Formula  Symmetry  Functional  Remark  Volume [Å³ per atom]  experiment
ScYSi  I4/mmm, tetragonal  GGA-PBEsol  -  22.1  -
CsMnBr3  P63/mmc  GGA-PBEsol  not the ground state  31.5  volume = 32.76 Å³/atom (diffraction)
CaRbCsCl4  I4mm, tetragonal  GGA-PBEsol  -  33.5  -
OsMn5  P1, triclinic  GGA-PBEsol  -  11.0  -